First-principles data

Cs3Na2Cl5 in #123 by PET-MAD-S 1.6 (machine-learned potential) → lowest ω_opt(Γ) (< 0 if imaginary) -75.61 cm⁻¹
HfTa2C3 in #71, -1.5% biaxial strain in (001), no Poisson relaxation by r2SCAN → density of states N(E) averaged over approximately E_F ± 0.2 eV 0.259 states/eV per atom, E_strain 12.79 meV/atom, mean biaxial stress (tension positive) -12.32 GPa
HfSi7C8 in #156 by GLLB-SC → directionally averaged hole effective mass (harmonic mean) 0.881 m_e
K2TaNbO6 in #6, (001) biaxial strain, ε = -3% by PBEsol → E_strain 26.21 meV/atom, mean biaxial stress (tension positive) -10.89 GPa
InGa2P3 in P3m1 by PET-OMAD-S+D3(BJ) (machine-learned potential) → cell volume per atom 21.2 Å^3/atom
3R-NbSe2, (0001) biaxial strain, ε = -3% by PBE+D3(BJ) → length of lattice vector a 3.314 Å, c 18.77 Å, volumetric mass density 7.002 g/cm^3, average nearest-neighbor distance ⟨d_NN⟩ 2.571 Å, d_min(Nb–first shell) 2.570 Å, maximum first-shell Nb–neighbour separation r_max 2.574 Å [measured: unstrained NbSe2 (3R, R3m): a = 3.45, c = 18.88 Å (phase reported at Nb excess x about 0.11); unstrained NbSe2 (P63/mmc): density 6.3 g/cm³]
Ca2CuFeO4 in #123, (001) biaxial strain, ε = +3.6% by SevenNet-l3i5 (machine-learned potential) → E_strain 36.44 meV/atom, mean biaxial stress (tension positive) 12.58 GPa
GeSi2O6 in #5 by mBJ (remark: doubtful) → directionally averaged hole effective mass (harmonic mean) 4.088 m_e
β′-AuZn, at 12 gigapascals by PBEsol → cell volume per atom 14.3 Å^3/atom [measured: AuZn (Pm-3m) at ambient pressure: volume 16.23 Å³/atom (diffraction)]
PtCoGeSi in #31 by rev-vdW-DF2 → DOS(E_F) 0.184 states/eV per atom
hexagonal TaB2, shear strain of +1.12% between the [11-20] and [1-100] directions by PBE → density of states N(E) averaged over approximately E_F ± 0.2 eV 0.342 states/eV per atom, avg. Fermi velocity v_F 8.562 10⁵ m/s, E_strain 0.832 meV/atom, tangential stress 2.513 GPa
Sc3Ga2N5 in #12 by LDA (remark: doubtful: it includes the strain energy of another functional's geometry) → formation energy per atom -1.70 eV/atom
ZnSnO3 in #160, (0001) biaxial strain, ε = +2.4% by rev-vdW-DF2 (remark: without LO-TO splitting) → top zone-centre optical mode 545 cm⁻¹
AuCuO in Cmme by PBE → cell volume per atom 15.9 Å^3/atom
Li2ZnOSe in #123, +2.4% strain along [100], no Poisson relaxation by MACE-MPA-0 (machine-learned potential) (remark: without LO-TO splitting) → top zone-centre optical mode 500 cm⁻¹
ZrTaSnSe6 in P3m1, -0.5% uniaxial strain along [11-20] by rev-vdW-DF2 → cell volume per atom 24.3 Å^3/atom